Simulation summary

AlPtLi2 [F-43m, No. 216] was studied in GGA-PBEsol, where its total EPC strength λ equals 0.350 and its mean free path of electrons at room temperature equals 13.05 nm.
Within r²SCAN, ZnCoHf [Cmcm, No. 63] (+0.75% uniaxial strain along [100]) is found to have a lowest Γ-point phonon frequency excluding acoustic modes (imaginary reported as negative) of 120.3 cm-1.
Within GGA-PBEsol, Sn2ZnCuBa2 [P-6m2, No. 187] is found to have a lowest Γ-point phonon frequency excluding acoustic modes (imaginary reported as negative) of 53.97 cm-1, a phonon-limited basal-plane resistivity at room temperature of 24.41 uOhm cm, a c-axis ρ_e-ph at room temperature of 1911 uOhm cm, a total EPC strength λ of 0.246 and a mean free path of electrons at room temperature of 10.57 nm.
Within HSE, Zn3HgCd2Se6 [P3m1, No. 156] is found to have a mass density of 5.814 g/cm^3, a ⟨d_NN⟩ of 2.528 angstrom, a lattice parameter a of 4.182 angstrom, a cell length c of 20.65 angstrom and a mean distance d_avg of the 4 nearest atoms from the Se site of 2.571 angstrom.
Within AM05, NaRbO [R-3m, No. 166] (remark: doubtful: it relaxed to a cell whose proportions differ from the given one's by over 8%) is found to have an electron effective mass of 0.35 m_0.
Within HSE, Mg2CdHgS2Se2 [Pmm2] is found to have a theoretical bandgap energy of 2.02 eV.
CuAu-ordered AlCuSe2 [P-4m2, No. 115] (-1.6% uniaxial strain along [110]) was studied in vdW-DF-cx (remark: without LO-TO splitting), where its highest phonon wavenumber at q = 0 (without LO–TO splitting) equals 375 cm-1.
AlS [R-3m] was studied in r2SCAN+rVV10, where its lowest Γ-point phonon frequency excluding acoustic modes (imaginary reported as negative) equals 92.28 cm-1, its isotropic average of the lattice thermal conductivity tensor at room temperature equals 30.47 W m⁻¹ K⁻¹, its basal-plane (⊥ c) lattice thermal conductivity at room temperature equals 44.60 W m⁻¹ K⁻¹, its lattice thermal conductivity in the c direction at room temperature equals 2.225 W m⁻¹ K⁻¹ and its average κ_L at room temperature (isotopically pure) equals 30.95 W m⁻¹ K⁻¹.
Within r2SCAN+D3(BJ), WNbSSe3 [P3m1, No. 156] (+0.8% biaxial strain in the (0001) plane) is found to have a lattice parameter a of 3.374 angstrom, a cell length c of 12.71 angstrom, a mass density of 7.229 g/cm^3, a ⟨d_NN⟩ of 2.525 angstrom, a shortest Nb–neighbor distance in the first coordination shell of 2.464 angstrom and a longest center-to-vertex distance in the Nb coordination polyhedron of 2.595 angstrom.
Within HSE, Si6GeC5 [P31m, No. 157] (remark: without LO-TO splitting) is found to have a highest phonon wavenumber at q = 0 (without LO–TO splitting) of 828 cm-1.
Within SevenNet-l3i5 (machine-learned potential), SnAu4Pd [C2/m, No. 12] (remark: without LO-TO splitting) is found to have a highest phonon wavenumber at q = 0 (without LO–TO splitting) of 127 cm-1.
Within r²SCAN, In2CuAsSe2 [I-4m2, No. 119] is found to have an atomic volume of 25.9 Å³/atom.
Within r2SCAN+D3(BJ)-ATM, SrCaO4 [C2] is found to have a static k value of 8.3.
Ti5NbC3 [P31m] was studied in r2SCAN+SOC, where its theoretical bandgap energy equals 0.00 eV.
Within MACE-MPA-0 (machine-learned potential), PdCs2F6 [Fm-3m, No. 225] is found to have an atomic volume of 22.9 Å³/atom. In the lab, it shows a volume of 20.25 Å³/atom (diffraction).
Within WC, MnK2F2Cl4 [I4/mmm, No. 139] is found to have a total magnetic moment per atom of 0.33 μ_B/atom.
Within TPSS, Au3Pt [P4/mmm, No. 123] is found to have a density of states within about 0.2 eV of the Fermi energy of 0.411 states/eV per atom and an avg. Fermi velocity v_F of 7.745 10⁵ m/s.
Within GGA-PBEsol, PdPt6Ti [P4/mmm, No. 123] is found to have a density of states within about 0.2 eV of the Fermi energy of 0.912 states/eV per atom, a Voigt–Reuss–Hill shear modulus of 102.7 GPa, a polycrystalline Young's modulus (Hill) of 273.0 GPa, a c11 of 418.3 GPa, a c12 of 163.8 GPa and a c13 of 218.4 GPa.
Within r²SCAN, Ga2AuLa3 [P4/mmm, No. 123] (-1.5% biaxial strain in the (001) plane) is found to have a lattice parameter a of 3.644 angstrom, a cell length c of 12.01 angstrom, a mass density of 7.843 g/cm^3, a ⟨d_NN⟩ of 3.249 angstrom, a shortest Ga–neighbor distance in the first coordination shell of 3.235 angstrom and a longest center-to-vertex distance in the Ga coordination polyhedron of 3.294 angstrom.
TeO3 [R-3c] (at 6 GPa) was studied in sX-LDA, where its theoretical bandgap energy equals 3.07 eV. Experiment gives TeO3 (R-3c) at ambient pressure an optical gap of 3.1 eV (at an unstated temperature, by diffuse reflectance).
ordered Mg0.4Cd0.4Hg0.2Te [R3m, No. 160] (at 4.5 GPa) was studied in GGA-PBEsol, where its atomic volume equals 30.9 Å³/atom.
AlCu2Nb [P4mm, No. 99] was studied in r²SCAN, where its phonon-limited basal-plane resistivity at room temperature equals 10.35 uOhm cm, its c-axis ρ_e-ph at room temperature equals 12.54 uOhm cm, its total EPC strength λ equals 0.236 and its mean free path of electrons at room temperature equals 11.95 nm.
Within GGA-PBEsol, ordered NaBeAs0.5P0.5 [Imma, No. 74] is found to have an atomic volume of 16.3 Å³/atom.
Within GGA-PBEsol, MgLaAuGe2 [I-4m2] (remark: without LO-TO splitting) is found to have a highest phonon wavenumber at q = 0 (without LO–TO splitting) of 275 cm-1.